DFT results

Task: estimate the DFT (r2SCAN) result for hexagonal intermetallic Pt5Ag (P-62m, hexagonal) (remark: without LO-TO splitting).
Answer: maximum zone-center phonon frequency (no LO-TO splitting) 179 cm⁻¹

Q: What does hybrid DFT (HSE06) give for tetragonal intermetallic TiZnMg2 (P4/mmm, tetragonal) (remark: without LO-TO splitting)?
A: The maximum zone-center phonon frequency (no LO-TO splitting) is 333 cm⁻¹.

Task: estimate the PET-OMat-S (machine-learned potential) result for tetragonal intermetallic ZrRh4Au4 (I4/mmm, tetragonal) (remark: without LO-TO splitting).
Answer: maximum zone-center phonon frequency (no LO-TO splitting) 197 cm⁻¹

Q: What does MACE-MPA-0 (machine-learned potential) give for monoclinic intermetallic Ta2RhNi8 (C2/m, monoclinic) (remark: without LO-TO splitting)?
A: The maximum zone-center phonon frequency (no LO-TO splitting) is 234 cm⁻¹.

Task: estimate the HSE06+D3(BJ) result for monoclinic C6H2F4 (P21/c, monoclinic) (at a pressure of 2 GPa) (remark: without LO-TO splitting).
Answer: maximum zone-center phonon frequency (no LO-TO splitting) 3287 cm⁻¹

Task: estimate the SevenNet-0 (machine-learned potential) result for rocksalt NiO ((001)-plane biaxial strain: +0.8%) (remark: not the ground state; without LO-TO splitting).
Answer: maximum zone-center phonon frequency (no LO-TO splitting) 249 cm⁻¹
Experimentally, NiO (Fm-3m) has a highest zone-centre phonon of 399 cm⁻¹ (at room temperature, by infrared reflectivity, on a single crystal).

Task: estimate the MACE-MPA-0 (machine-learned potential) result for hexagonal Co2Cu2GaSb (cobalt copper gallium antimonide) (P-6m2, hexagonal) (remark: without LO-TO splitting).
Answer: maximum zone-center phonon frequency (no LO-TO splitting) 254 cm⁻¹

Task: estimate the DFT (r2SCAN) result for orthorhombic intermetallic Pd2ZrPb3 (Fmm2, orthorhombic) (remark: without LO-TO splitting).
Answer: maximum zone-center phonon frequency (no LO-TO splitting) 154 cm⁻¹

Task: estimate the SevenNet-0 (machine-learned potential) result for hexagonal Sc3O (scandium oxide) (P63/mcm, hexagonal) (remark: without LO-TO splitting).
Answer: maximum zone-center phonon frequency (no LO-TO splitting) 480 cm⁻¹

Task: estimate the PET-OMat-S (machine-learned potential) result for hexagonal intermetallic Rh3Co (P63/mmc, hexagonal) (remark: without LO-TO splitting).
Answer: maximum zone-center phonon frequency (no LO-TO splitting) 244 cm⁻¹

Task: estimate the MEAM (force field) result for orthorhombic intermetallic Mn5Ni (Amm2, orthorhombic) (remark: without LO-TO splitting).
Answer: maximum zone-center phonon frequency (no LO-TO splitting) 239 cm⁻¹

Task: estimate the PET-MAD-S 1.6 (machine-learned potential) result for orthorhombic intermetallic La2Pt (Pnma, orthorhombic) (remark: without LO-TO splitting).
Answer: maximum zone-center phonon frequency (no LO-TO splitting) 122 cm⁻¹

Q: What does PET-OMat-S (machine-learned potential) give for Sc4Ru3Pd (Cmmm) (remark: without LO-TO splitting)?
A: The maximum zone-center phonon frequency (no LO-TO splitting) is 301 cm⁻¹.

Q: What does PET-OMat-S (machine-learned potential) give for trigonal Fe6O (iron oxide) (P-31m, trigonal) (remark: without LO-TO splitting)?
A: The maximum zone-center phonon frequency (no LO-TO splitting) is 336 cm⁻¹.

Q: What does PET-OMat-S (machine-learned potential) give for rhombohedral MnPdS2 (manganese palladium sulfide) (R-3m, rhombohedral) (remark: without LO-TO splitting)?
A: The maximum zone-center phonon frequency (no LO-TO splitting) is 419 cm⁻¹.

Task: estimate the MACE-MPA-0 (machine-learned potential) result for monoclinic HfTi3Se8 (hafnium titanium selenide) (C2/m, monoclinic) (remark: without LO-TO splitting).
Answer: maximum zone-center phonon frequency (no LO-TO splitting) 235 cm⁻¹